First-principles data

Compound & Symmetry & System & Functional & Remark & Result & lab value \\
\hline
Ba$_{2}$Mg$_{3}$Al & R$\bar{3}$m & - & r2SCAN & - & electrical resistivity at 300 K 64.7 uOhm cm & - \\
Ga$_{2}$SeTe$_{2}$ & R$\bar{3}$m & on the lattice of Sb2SeTe2 & rVV10 & - & average DOS within approximately ±0.2 eV of the Fermi level 0.621 states/eV per atom & - \\
Hf$_{2}$PtSe$_{3}$Te$_{3}$ & Cm & -2% uniaxial strain along [010] & LDA & doubtful: the gap is so narrow that the bands may be crossed or inverted & computed VBM–CBM gap 0.11 eV & - \\
Ga$_{2}$BAlN$_{3}$Sb & Pm & - & r2SCAN & - & average distance from the Sb site to its 2 nearest neighbors 2.244 Å & - \\
VWRhPt & Pmmm & +3% shear strain between [100] and [001] & PBEsol & without LO-TO splitting & ω$_{max}$(Γ) 252 cm^-1 & - \\
Y$_{10}$PN & P2/m & - & AM05 & - & computed VBM–CBM gap 0.00 eV & - \\
Cs$_{2}$InCl$_{5}$ & I4mm & - & r2SCAN+D4 & - & minimum optical phonon frequency ω$_{min}$ at the Γ point (imaginary modes negative) 31.34 cm^-1; average electronic part of the relative permittivity 2.524; directionally averaged long-wavelength refractive index 1.589; Δn (n$_{e}$ − n$_{o}$) -0.036 & - \\
Ca2IrNiO6 & I4/m & - & PBEsol & - & average DOS within approximately ±0.2 eV of the Fermi level 0.543 states/eV per atom; spin polarization around the Fermi energy -37.36 %; largest atomic spin magnetic moment 0.718 μB & - \\
rutile SnO2 & P42/mnm & +1.5% biaxial strain in the (100) plane & PET-OMat-S+D3(BJ) (machine-learned potential) & - & volume 12.5 Å3/atom & unstrained SnO2 (P42/mnm): volume = 11.91 Å³/atom (diffraction) \\
Hf$_{4}$ZrS$_{9}$Te & P3m1 & -1.5% uniaxial strain along [11-20] & HSE06+D3(BJ) & - & computed VBM–CBM gap 0.00 eV & - \\
MgZnCd2S2Se2 & Pm & - & SCAN+rVV10 & - & hole effective mass (harmonic mean over directions) 0.384 m_0; alloy formation enthalpy from the Pm parent compounds MgCd$_{3}$S$_{2}$Se$_{2}$ and MgZn$_{3}$S$_{2}$Se$_{2}$ 13.72 meV per atom & - \\
RuCu3 & Cmmm & - & BEEF-vdW & - & minimum optical phonon frequency ω$_{min}$ at the Γ point (imaginary modes negative) 77.89 cm^-1 & - \\
HfS (hafnium monosulfide) & P6$_{3}$/mmc & on the lattice of TiS & PBEsol & - & nearest-neighbor distance averaged over all atoms 2.448 Å; average distance from the Hf site to its 6 nearest neighbors 2.448 Å & - \\
HfSnO$_{4}$ & I4$_{1}$/amd & - & r2SCAN+D3(BJ)-ATM & - & average electronic part of the relative permittivity 4.426; directionally averaged long-wavelength refractive index 2.104; Δn (n$_{e}$ − n$_{o}$) 0.179 & - \\
Cd2Si2P3Sb & C2 & - & HSE06 & - & computed E$_{g}$^dir 1.487 eV; hole effective mass (harmonic mean over directions) 0.224 m_0 & - \\
Cu2GaScTe4 & I-4 & - & r2SCAN & - & computed VBM–CBM gap 0.90 eV & - \\